DFT results

HSE12s predicts that the (311) BaB6 surface [#221] (5.1 Å film) has a VBM depth below vacuum of 3.14 eV.
HSE06+D3 gives a sheet of MgS2C2O6F6 [R-3] (2 layers) a VBM depth below vacuum of 9.43 eV.
HISS gives a 2D form of Sn4PtS8Se2 [#8] (2 layers) (remark: doubtful: the reference from which the result counts may be unsound) a VBM depth below vacuum of 7.06 eV.
HSE12s gives the (010) CdHg4SSe4 surface [#44] (4.3 Å film) a VBM depth below vacuum of 5.98 eV.
HSE06+D3 gives a 2D form of MoSSe [#51] (1 layer) a VBM depth below vacuum of 5.99 eV.
r²SCAN predicts that the (110) KTaN2 surface [#122] (6.1 Å film) has a VBM depth below vacuum of 3.53 eV.
HSEsol predicts that the (010) Ba2CN2Br2 surface [#12] (4.6 Å film) has a VBM depth below vacuum of 5.79 eV.
BEEF-vdW gives the (110) surface of Rb2KCoH6 [Fm-3m] (11.7 Å film) a VBM depth below vacuum of 2.95 eV.
r²SCAN gives the (10-10) CmCl3 surface [#176] (19.1 Å film) a VBM depth below vacuum of 7.96 eV.
mTASK gives the (311) surface of ceria (CeO2) [Fm-3m] (9.8 Å film) a VBM depth below vacuum of 4.97 eV. Experimentally, CeO2 (Fm-3m) has an ionisation energy of 7.6 eV (film, (100) face, photoelectron spectroscopy).
GGA-PBEsol gives the (100) GaAl4PAs4 surface [#44] (8.0 Å film) a VBM depth below vacuum of 5.39 eV.
r²SCAN gives the (010) surface of BaYCuSe3 [P21/m] (8.2 Å film) a VBM depth below vacuum of 4.77 eV.
SCAN+rVV10 predicts that the (11-20) MgCN2 surface [#194] (6.5 Å film) has a VBM depth below vacuum of 5.74 eV.
SG4 gives the (11-20) Mg2HgZnTe4 surface [#156] (11.2 Å film) a VBM depth below vacuum of 5.23 eV.
r2SCAN+D3(BJ) predicts that the (100) Ba2YO3F surface [#129] (10.8 Å film) has a VBM depth below vacuum of 3.67 eV.
GGA-PBEsol predicts that the (110) ordered Hg0.5Zn0.5Se surface [#122] (4.2 Å film) has a VBM depth below vacuum of 5.60 eV.